r²SCAN+rVV10 gives RbPSe3 in P3_121 a net magnetization of 0.0 Bohr magnetons per atom.
r²SCAN, against HSE06's band edges predicts that O vacancy in β-MgMoO4 in C2/m has a defect donor level below the conduction band edge of 1.81 eV and a deepest defect transition level, from the nearer of the VBM and CBM of 2.51 eV.
r²SCAN+U gives VFeSbO6 in P4_2nm a modulus of rigidity (G) of 114 GPa and a modulus of elasticity of 293 GPa.
r²SCAN gives Y2CSe in R-3m a mass density of 5.52 g/cm3, an energy above the lowest-energy combination of other phases of -49 meV atom⁻¹ and an energy of cohesion of 6.01 eV atom⁻¹.
r²SCAN gives Pb2Pd3Te in Cmcm a modulus of rigidity (G) of 24 GPa and a modulus of elasticity of 65 GPa.
r²SCAN gives InPrO3 in Pnma (remark: 4f moments left out) a net magnetization of 0.0 Bohr magnetons per atom.
DD-r²SCANH with spin-orbit coupling predicts that BeMgTe2 in I-42d has a bandgap difference (lowest direct − fundamental, DD-r2SCANH) of 0.00 eV.
a Pourbaix diagram (r²SCAN, with tabulated energies of ions and oxides) predicts that InPd2Te in P2_1/c (pH: 7) has a ΔG_pbx (pH 7, 1.23 V) of 2.09 eV atom⁻¹, a proportion of atoms other than O and H forming aqueous or gaseous species at 1.23 V and pH 7 of 12 % and a V(O-containing solid products)/V(parent) at pH 7, E = 1.23 V of 1.3.
r²SCAN predicts that the (10-10) surface of ZrTi2N in P63/mmc has a vacuum work function of 3.8 eV.
an optimally tuned hybrid with spin-orbit coupling gives SnOHBr in C2/m a calculated E_gap of 3.5 eV.
r²SCAN gives Na4Mn5O12 in C2 a mass density of 4.01 g/cm3, an energy above the lowest-energy combination of other phases of 13 meV atom⁻¹ and an energy of cohesion of 4.64 eV atom⁻¹.
r²SCAN+rVV10 gives CuGePS(0001) surface in R3m a γ_surf of 0.7 J/m².
a learned potential, harmonic, on a structure that the potential relaxed and DFT didn't gives CaBi4S7 in Cm a lowest zone-center optical phonon frequency (MLIP, imaginary shown as negative) of -19 cm⁻¹, a maximum phonon frequency at Γ from a machine-learned interatomic potential (no NAC) of 302 cm⁻¹, a phonon ω_min over cell-doubling q (ML potential, < 0 if imaginary) of -16 cm⁻¹, a largest imaginary phonon frequency from a machine-learning potential (given as negative, 0 if none) of -19 cm⁻¹ and a MLIP maximum phonon frequency of 312 cm⁻¹.
r²SCAN, for the best-conducting or the mean polarisation gives Li3Ni4TiO8 in C2/m (remark: above a zero of ε1 at 0.64 eV that is too damped to count) a lowest plasmon energy for the electric field along the most conductive direction or averaged over directions of 20.86 eV.
HSE06 predicts that ZnSr2S3 in Pnma has a calculated E_gap of 3.3 eV.
r²SCAN+U predicts that Cu2Sr5O8 in I4/mmm has a mass density of 5.42 g/cm3 and an energy above the lowest-energy combination of other phases of 39 meV atom⁻¹.